According to vdW-DF-cx, Pd4Au3Ag2In3 (P-3m1) (at 3 GPa) has a calculated band gap of 0.00 eV.
According to HSE06@PBE, wurtzite zinc telluride (P63mc) has a calculated band gap of 2.24 eV. When ZnTe (P63mc) is measured, the band gap is 2.3 eV (nanostructure, micro-photoluminescence of single nanowires at room temperature).
According to GFN1-xTB (tight binding), C3GeSi2 (P63mc) ((11-20) biaxial strain, ε_∥ = -2.4%, ε_⊥ = 0) has a calculated band gap of 2.40 eV.
At the PBEsol level, willemite-II silicon nitride ((111) in-plane biaxial strain of +2.4%) shows a calculated band gap of 3.53 eV. Measurements on unstrained Si3N4 (amorphous) find a band gap of 5.0 eV (298 K).
According to HSE06, ScAlO3 (R3c) has a calculated band gap of 6.61 eV.
At the PBEsol level, hexagonal lanthanum oxide (external pressure of 3 GPa) shows a calculated band gap of 3.73 eV. In the lab, La2O3 (P-3m1) at ambient pressure shows a band gap of 5.5 eV (optical edge).
At the HSE06 level, Ga4InP4Sb (R3m) shows a calculated band gap of 0.40 eV.
At the LDA level, HfZrO4 (Pc) (-2.4% biaxial strain in the (001) plane) shows a calculated band gap of 3.99 eV.
According to PBE, BaCaZr2O6 (P4/mmm) has a calculated band gap of 3.21 eV.
According to rSCAN, AlAs2Ga (P-4m2) (lattice fixed to that of GaAlP2) has a calculated band gap of 1.60 eV.
According to PBE, W3MoO12 (P4) (-3% biaxial strain in the (001) plane) has a calculated band gap of 1.05 eV.
At the r2SCAN level, a sheet of In2SeS (+3% biaxial strain in its plane) shows a calculated band gap of 1.70 eV.
According to PBE0@PBE, CaLa2O6Sn (R-3) (external pressure of 3 GPa) has a calculated band gap of 6.98 eV.
At the r2SCAN level, CdHgS2 (P3m1) shows a calculated band gap of 0.45 eV.
According to SCAN, alpha-chromia (external pressure of 10 GPa) (remark: doubtful) has a calculated band gap of 2.68 eV. Measurements on Cr2O3 (R-3c) at ambient pressure find a band gap of 3.35 eV.
According to PBE, an ultrathin sheet of Nb2O6Ta has a calculated band gap of 0.00 eV.